| crystal | functional | volume [Å³ per atom] | measured |
|---|---|---|---|
| ZB GaAs | PBEsol | 23.0 | volume 22.59 Å³/atom (diffraction) |